First-principles data

crystal & symmetry & system & experimental value & method & magnetic moment per atom [μB per atom] \\
\hline
CoPtSi$_{4}$V$_{2}$ & Pm, no. 6 & - & - & DFT (PBEsol) & 0.03 \\
Fe$_{2}$Ni$_{5}$Pt & Cmmm, no. 65 & - & - & DFT (PBEsol) & 1.17 \\
AlMnNi$_{6}$ & P4/mmm, no. 123 & on the lattice of MnNi6In & unstrained Mn0.5Al0.5Ni3 (alloy, Pm-3m): saturation moment per atom = 0.465 μB (Spontaneous magnetisation extrapolated to 0 K) & r2SCAN meta-GGA & 0.83 \\
C15 ZrFe2 & Fd-3m & -1.5% biaxial strain in the (001) plane, other dimensions held & unstrained ZrFe2 (Fd-3m): saturation moment per atom = 1.047 μB (4.2 K, saturation magnetization) & DFT (PBEsol) & 0.92 \\